TiCo5Ni4 (space group No. 123); PET-OMat-S (machine-learned potential); cell volume per atom: 11 Å³/atom
Zr7Mo (space group No. 123); AM05; cell volume per atom: 21 Å³/atom
Cd2Mn2SSe3 (space group No. 1), uniaxial [001] strain of +2.4%; GGA-PBEsol; maximum local spin moment: 4.138 μ_B; strain energy: 1.832 meV per atom; longitudinal stress in uniaxial tension (+) or compression (−): 1.022 GPa
CdZn4Se4Te (space group R3m); HSE06; heat of formation: -0.8 eV atom⁻¹
Li2CaGe (space group No. 225); PET-OMAD-S (machine-learned potential); bulk elastic modulus: 39 GPa
ZrMnZn3Hg (space group R3m), +2.4% uniaxial strain along [0001]; WC; electronic density of states near the Fermi level (within about 0.2 eV): 0.485 states/eV per atom; spin polarisation in the vicinity of the Fermi level: -31.65 %; maximum local spin moment: 2.554 μ_B
Ba3SrFe2Se9 (space group No. 156); WC (remark: not the ground state); net magnetic moment μ: 0.0 μB per atom
Ga5P3As2 (space group No. 5), strained +3.38% in shear between [010] and [001]; LDA; calculated energy gap: 0.9 eV [experimental value: unstrained GaAs0.4P0.6 (alloy, F-43m): band gap = 2.1 eV (300 K)]
BaSrZn2Sn2 (space group No. 164); LDA; calculated energy gap: 0.0 eV
Sr2CoVO6 (space group No. 225); PET-MAD-S 1.6 (machine-learned potential); bulk elastic modulus: 185 GPa
TaMnCoAl (space group No. 216); r²SCAN; heat of formation: -0.3 eV atom⁻¹
SnSi2O6 (space group No. 21), P2 atomic arrangement with 33% mixed pairs; LDA (remark: doubtful: it includes the strain energy of another functional's geometry); relative energy taking the C222 atomic ordering with 67% unlike-species pairs as zero: 4.052 meV per atom
rhombohedral graphite (C), uniaxial [1-100] strain of +2.4%; GFN1-xTB (tight binding); strain energy: 15.90 meV per atom; longitudinal stress in uniaxial tension (+) or compression (−): 24.59 GPa
VWB2 (space group No. 38); GGA-PBEsol; electronic density of states near the Fermi level (within about 0.2 eV): 0.442 states/eV per atom; average v_F: 4.728 10⁵ m/s
Ni12InSi3 (space group No. 123); GGA-PBEsol; cell volume per atom: 11 Å³/atom
Co2Cu3NiAl6 (space group Pm), +4.5% uniaxial strain along [001], other dimensions held; WC; electronic density of states near the Fermi level (within about 0.4 eV): 0.399 states/eV per atom